Calculated properties

DFT-LDA gives a nanosheet of In$_3$GaSe$_3$S (ε$_{biax}$ = -1.5% in plane) a calculated band gap of 1.50 eV.
DFT (PBE) gives HfSiC$_2$ (P6$_3$mc, hexagonal) (P3m1-type order, 50% pairs of dissimilar atoms) a calculated band gap of 1.05 eV.
HSE06@PBE predicts that Ba$_2$H$_3$NO$_6$ (P-62m, hexagonal) (+3.6% biaxial (0001) strain at constant perpendicular cell length) has a calculated band gap of 4.87 eV.
DFT (PBE) predicts that SrSn$_2$Sb$_2$ (P-3m1, trigonal) (keeping the SrZn$_2$Sb$_2$ lattice) has a calculated band gap of 0.00 eV.
rSCAN gives ordered Mg$_{0.5}$Cd$_{0.5}$O (P4/mmm, tetragonal) a calculated band gap of 1.03 eV.
DFT-LDA gives W$_2$MoCrN$_4$ (P3m1, trigonal) (remark: doubtful) a calculated band gap of 0.00 eV.
HSE06@PBE predicts that BaPbZr$_2$O$_6$ (P4/mmm, tetragonal) (under 9 GPa) has a calculated band gap of 4.96 eV.
DFT-LDA predicts that Sr$_2$TiN$_2$I$_2$ (I4/mmm, tetragonal) (under 10 GPa) has a calculated band gap of 0.24 eV.
PBEsol+D3(BJ) predicts that Sr$_3$O$_2$Se (P-3m1, trigonal) (keeping the Sr$_3$O$_2$S lattice) has a calculated band gap of 1.52 eV.
DFT-LDA gives YCd$_4$PO$_4$ (P4/mmm, tetragonal) (+2.4% biaxial (001) strain at constant perpendicular cell length) a calculated band gap of 0.00 eV.
vdW-DF-cx predicts that yttrium oxide (R-3c, rhombohedral) (keeping the In$_2$O$_3$ lattice) has a calculated band gap of 4.72 eV. Measurements on unstrained Y2O3 (bixbyite, Ia-3) find a band gap of 5.5 eV.
rev-vdW-DF2 gives ordered In$_{0.5}$Ga$_{0.5}$N (R3m, rhombohedral) a calculated band gap of 0.00 eV. As measured, In0.5Ga0.5N (alloy, wurtzite, P63mc) has a band gap of 1.75 eV (film, 295 K, optical absorption).